Computed values

Crystal  Symmetry  System  Method  Volume [A^3/atom]  measured
rhombohedral TaNb4N5  R-3m  -  PBEsol  10  -
monoclinic CaGa4O7  C2/c  +1.6% uniaxial strain along [100]  MACE-MPA-0 (machine-learned potential)  14  unstrained CaGa4O7 (C2/c): volume = 13.36 Å³/atom (diffraction)
orthorhombic lead monosulfide  Amm2  -  PBEsol  29  PbS (Fm-3m): volume = 25.91 Å³/atom (150 K, diffraction)
tetragonal MoGaOF2  P4/mmm  -  SevenNet-l3i5 (machine-learned potential)  16  -
rhombohedral LiCa2AgCl6  R3  at 1.5 GPa  PET-OMat-S (machine-learned potential)  24  -
orthorhombic zinc metagermanate  Amm2  -  LDA  14  -
rhombohedral Au2AgSn4  R-3m  -  r2SCAN+SOC  24  -
tetragonal TiTaRu2Si4  P4mm  -  PET-OMat-S (machine-learned potential)  15  -